compound  symmetry  lab value  functional  remark  result
cubic strontium nitrate  Pa-3  a = 7.781 Å (293 K, diffraction)  vdW-DF3-opt2  -  lattice parameter along the a axis 7.733 Å
monoclinic germanium phosphide  -  a = 15.195, b = 3.634, c = 9.194 Å (single crystal, single-crystal X-ray diffraction, on the paper's own axes)  B3LYP  it relaxed far from the starting structure  lattice parameter along the a axis 24.162 Å; lattice parameter b 3.679 Å; c lattice constant 12.774 Å; crystallographic angle β 128.39 degrees
cadmium silicon phosphide chalcopyrite  -  bulk modulus 97 GPa (chalcopyrite)  BLYP  -  bulk elastic modulus 64 GPa
orthorhombic mercury(II) chloride  Pnma  band gap 4.4 eV  rVV10  -  calculated minimum direct band gap 2.40 eV
jalpaite CuAg<sub>3</sub>S<sub>2</sub>  -  volume 18.41 Å³/atom (diffraction)  optB88-vdW  -  average volume per atom 19 A^3/atom
TlAsS2  P21/c  volume 25.86 Å³/atom (diffraction)  revPBE+D3  -  average volume per atom 25 A^3/atom
EuMnO3  Pnma  bulk modulus 170 GPa (orthorhombic perovskite, 300 K, synchrotron powder XRD in diamond anvil cell)  LDA  -  bulk elastic modulus 187 GPa
ZnAs2  P21/c  a = 9.287, b = 7.691, c = 8.01 Å (X-ray diffraction, on the paper's own axes)  PBEsol  -  lattice parameter along the a axis 9.223 Å; lattice parameter b 7.654 Å; c lattice constant 7.989 Å; crystallographic angle β 102.53 degrees
orthorhombic rhenium heptoxide  P2<sub>1</sub>2<sub>1</sub>2<sub>1</sub>  -  HSE06, corrected for spin-orbit coupling  it relaxed far from the starting structure  calculated band gap 4.2 eV
rutile nickel(II) fluoride  -  ordered moment 2 μB (rutile, for Ni)  OFR2  -  m<sub>spin</sub>(Ni) 1.64 Bohr magnetons
iseite (Mo<sub>3</sub>Mn<sub>2</sub>O<sub>8</sub>)  -  ordered moment 4.3 μB (for Mn, 4.2 K, neutron powder diffraction)  r²SCAN  -  m<sub>spin</sub>(Mn) 4.07 Bohr magnetons; m<sub>spin</sub>(Mo) 0.01 Bohr magnetons
orthorhombic barium magnesium fluoride  Cmc2<sub>1</sub>  volume 14.53 Å³/atom (250 K, diffraction)  revPBE+D3  -  average volume per atom 15 A^3/atom
BaMn2Sb2  I4/mmm  -  rVV10  -  ΔE<sub>f</sub> -0.3 eV per atom
orthorhombic InYBa<sub>2</sub>Te<sub>5</sub>  Cmc2<sub>1</sub>  -  r²SCAN  -  ΔE<sub>f</sub> -1.6 eV per atom
rhombohedral potassium iodate  -  -  PBE+D3  -  high-frequency dielectric constant 3.89
wolframite-type nickel tungstate  -  a = 4.599, b = 5.661, c = 4.907 Å (powder, on the paper's own axes)  PBEsol  -  lattice parameter along the a axis 4.528 Å; lattice parameter b 5.619 Å; c lattice constant 4.892 Å; crystallographic angle β 89.88 degrees